Crystal, Space group, System, Functional, Remark, Result, experiment
cubic CaAlF6, "Fm-3m, #225", -, PET-MAD-S 1.6 (machine-learned potential), -, formation energy -3.43 eV atom⁻¹, -
monoclinic HfSe2Br2, "C2/m, #12", -, r2SCAN+D3(BJ), -, direction-averaged hole mass m_h (harmonic mean) 1.556 m0, -
NiAs-type PtSn, P63/mmc, -, HSE06, -, atomic volume 20.2 Å3/atom, volume = 19.78 Å³/atom (diffraction)
trigonal Ga2Al2P3As, "P3m1, #156", on the lattice of Ga2Al2P3Sb, r²SCAN, without LO-TO splitting, highest Γ-point phonon frequency 420 cm-1, -
dehydroxylated pyrophyllite (Al2Si4O11), -, +0.75% biaxial strain in the (001) plane, HSE06+D3(BJ), -, atomic volume 12.9 Å3/atom, unstrained Al2Si4O11 (P-1): volume = 13.02 Å³/atom (diffraction)
tetragonal Al3P2Sb, "I-4m2, #119", -, PBEsol, -, formation energy -0.36 eV atom⁻¹, -
monoclinic InGa2AlP2As2, "Cm, #8", -, TM, -, atomic volume 22.5 Å3/atom, -
orthorhombic Zn4SeTe3, "Amm2, #38", -, M06-HF, -, calculated smallest direct gap 6.877 eV, -
tetragonal AgSn2, "I4/mcm, #140", -, LDA, -, formation energy -0.03 eV atom⁻¹, -
tetragonal ScAu2Sn, "P4/mmm, #123", -, LDA, without LO-TO splitting, highest Γ-point phonon frequency 230 cm-1, -
monoclinic CaZn2Ge2, "C2/m, #12", on the lattice of SrZn2Ge2, HSE06, -, electronic density of states near the Fermi level (within about 0.2 eV) 0.090 states/eV per atom, -
monoclinic AgGaSO5, "C2/c, #15", -, MACE-MPA-0 (machine-learned potential), -, frequency of the lowest Γ-point optical mode (negative values denote imaginary frequencies) -33.89 cm-1, -
tetragonal Ba2Sc2O5, "P4/mmm, #123", on the lattice of Ba2In2O5, LC-ωPBE+SOC, -, calculated smallest direct gap 8.055 eV, -
sphalerite ZnSe, -, +1.5% uniaxial strain along [110], PBEsol, without LO-TO splitting, highest Γ-point phonon frequency 208 cm-1, "unstrained ZnSe (zinc blende, F-43m): highest zone-centre phonon = 205 cm⁻¹ (powder, 300 K, Raman scattering)"
cubic CaCu4In, "F-43m, #216", -, PET-OMat-S (machine-learned potential), -, atomic volume 15.9 Å3/atom, -
BeZn2STe2, P63mc, +1.5% biaxial strain in the (11-20) plane, PET-OMAD-S (machine-learned potential), -, frequency of the lowest Γ-point optical mode (negative values denote imaginary frequencies) 29.55 cm-1, -
monoclinic Rb2YSbTe4, "P2/m, #10", -, revPBE0, -, calculated band gap 2.37 eV, -
Ag2HgGeTe4, I-42m, +1% biaxial strain in the (100) plane, PBEsol, -, calculated band gap 0.00 eV, -
Re4S4Te3Se, R3m, -0.5% biaxial strain in the (0001) plane, LDA, -, atomic volume 20.0 Å3/atom, -
MgTi2W, P4/mmm, -, PBEsol, -, electronic density of states near the Fermi level (within about 0.2 eV) 1.037 states/eV per atom; mean Fermi velocity ⟨v_F⟩ 2.630 10⁵ m/s; VRH shear modulus G 49.28 GPa; E_Hill 126.8 GPa; C11 207.4 GPa; C12 85.53 GPa, -
tetragonal Au2ScBO4, "I-4, #82", -, optPBE-vdW, -, atomic volume 12.7 Å3/atom, -
hexagonal Nb4SiC2Sb, "P-6m2, #187", -, HSE06, -, calculated band gap 0.00 eV, -
tetragonal CsK3H4, "I4/mmm, #139", +0.8% biaxial strain in the (001) plane, PET-OMat-S+D3(BJ) (machine-learned potential), -, total energy per atom referenced to zero strain 0.324 meV atom⁻¹; mean biaxial stress (tension positive) 0.257 GPa, -
RbK4CuO2Te, P4/mmm, -, PBEsol, -, C33 52.48 GPa; C44 6.90 GPa; Poisson's ratio (Voigt–Reuss–Hill average) 0.301; polycrystalline longitudinal sound velocity 3.627 km s⁻¹; aggregate shear-wave velocity V_S 1.935 km s⁻¹; Debye temperature from elastic constants 209.8 K, -
Ta2TiGeSi5, C2, -, PBEsol, -, formation energy -0.58 eV atom⁻¹, -
LiO, P42/mnm, +0.8% uniaxial strain along [100], AM05, -, total energy per atom referenced to zero strain -0.094 meV atom⁻¹; uniaxial stress σ (positive in tension) -0.330 GPa, -
monoclinic SrCa5O6, "C2/m, #12", -, r²SCAN, -, formation energy -3.16 eV atom⁻¹, -
monoclinic BiSBr, "P2_1/m, #11", -, PET-MAD-S 1.6+D3(BJ) (machine-learned potential), without LO-TO splitting, highest Γ-point phonon frequency 255 cm-1, "BiSBr (Pnma): highest zone-centre phonon = 287 cm⁻¹ (at room temperature, by Raman spectroscopy, on crystals)"
rhombohedral ZnAlPS, "R3m, #160", -, r²SCAN, -, cell parameter a 3.843 Å; c lattice constant 18.75 Å; mass per unit volume 3.228 g cm⁻³; mean nearest-neighbour distance 2.317 Å; shortest bond length from S to its first coordination sphere 2.304 Å; longest S bond length in the first coordination shell 2.381 Å, -
orthorhombic ZrTiNbN3, "Imm2, #44", -, HSE06, -, formation energy -1.55 eV atom⁻¹, -
tetragonal NaNbO3, "P4mm, #99", -, r²SCAN, without LO-TO splitting, highest Γ-point phonon frequency 674 cm-1, -
orthorhombic NbTa2Ge2Si4, "C222, #21", -, r²SCAN, -, mass per unit volume 8.769 g cm⁻³; mean nearest-neighbour distance 2.572 Å; cell parameter a 4.839 Å; b 8.410 Å; c lattice constant 6.630 Å; mean Nb-site bond distance (CN = 10) 2.732 Å, -